Calculated properties

Compound; Symmetry; Case; measured; Functional; Calculated direct band gap [eV]
AlBNP; P-6m2; +4.5% shear strain between [1-100] and [11-20]; -; PBE+D2; 0.917
TlNaO2; R-3m; -; -; PBE; 0.739
Fe2P-type barium dichloride; -; -; -; optB88-vdW; 4.514
moissanite-6H (carborundum); -; P63mc (form 2) before relaxation; SiC (3C, F-43m): smallest direct gap 6.0 eV (298 K); HSE06@PBE; 4.187
rhombohedral antimony(III) iodide; R-3; biaxial ε∥ = +1%, (0001) plane; unstrained SbI3 (R-3): band gap 2.2 eV; PBE+D3(BJ); 1.996
Zn2As3I; C2/c; -1.5% axial strain in the [010] direction; -; PBE; 1.215
GeSSe; -; two-dimensional crystal, using the HfSSe cell parameters; -; LDA; 0.179
rock-salt NaCl; Fm-3m; using the AgCl cell parameters; unstrained NaCl (NaCl structure, Fm-3m): band gap 8.5 eV (approximate value); r²SCAN; 6.107
PtSnS4; P2/m; -; -; PBE+D3(BJ); 1.116
Cd2Zn2S3Se; R3m; +3% uniaxial strain along [0001], other dimensions held; -; r2SCANh; 1.341
MgSrSe2; R-3m; biaxial ε∥ = -2.25%, (0001) plane; -; LDA; 2.346
BST 50/50; Cm; biaxial ε∥ = +3%, (001) plane; BaSrTi2O6 (alloy, Pm-3m): smallest direct gap 3.96 eV (film, optical transmittance); PBEsol; 2.679